[DFT-LDA] BaS3 (space group Aea2): volume = 26.0 Å³ per atom; vs experiment: BaS3 (P21212): volume = 24.16 Å³/atom (diffraction)
[SCAN+rVV10] BaRhIn2, (001) film, about 8 Å thick, with Al for the outermost In: work function = 3.73 eV
[optB88-vdW] hexagonal Na₃Ca₃AlSb₄ (space group No. 186), neutral interstitial H, 44-atom supercell, referenced to the pure elements (remark: doubtful: it includes the strain energy of another functional's geometry): formation energy = 0.87 eV
[r²SCAN] tetragonal Ti₃VMn₄ (space group No. 123), neutral vanadium on the Ti site (site 1 of 2), cell size N_atoms = 32: mean outward shift of the defect site's first shell of neighbours = -0.040 Å, largest shift of a host atom = 0.040 Å
[PBEsol+U+SOC] cubic Ba₂UMnO₆ (space group No. 225), neutral Mn vacancy, cell size N_atoms = 40 (remark: doubtful: the moment doesn't fit the electron count, so bands are partly filled on this k-mesh): net spin moment of the cell = 11.93 μB, largest spin moment on one atom = 3.244 μB, largest orbital moment on one atom, in size = 1.490 μB
[CHGNet 0.3.0 (machine-learned potential)] rock-salt sodium hydride: bulk modulus = 33 GPa; vs experiment: bulk modulus = 19.4 GPa (powder, high-pressure X-ray diffraction)
[HSE12s] triclinic Y₆Si₂AsTe₃ (space group No. 2), neutral Te vacancy (site 2 of 2), cell size N_atoms = 36: density of states within about 0.4 eV of the Fermi level = 0.260 states/eV per atom
[GGA-PBEsol] MgSiO3 post-perovskite (space group Cmcm), In substituting for Si, 1 in 12 (remark: doubtful: the moment doesn't fit the electron count, so bands are partly filled on this k-mesh): net spin moment of the cell = 0.595 μB, largest spin moment on one atom = 0.034 μB
[DFT-LDA] Pd2Ni (space group C2/m): magnetic moment = 0.48 μB per atom
[B1WC] orthorhombic Hf₂ZrNi₂Pd₂As₄ (space group No. 42) (remark: doubtful: it includes the strain energy of another functional's geometry): energy of mixing from Hf2ZrNi4As4 and Hf2ZrPd4As4 in the I-42m structure = 10.37 meV/atom
[GGA-PBEsol] rhombohedral TaNbW₂C₃ (space group No. 160), neutral Ta vacancy, cell size N_atoms = 28: density of states within about 0.4 eV of the Fermi level = 0.385 states/eV per atom
[r²SCAN] monoclinic CrRu₅ (space group No. 8), neutral Cr on the Ru site (site 1 of 5), cell size N_atoms = 36: mean outward shift of the defect site's first shell of neighbours = -0.016 Å, largest shift of a host atom = 0.034 Å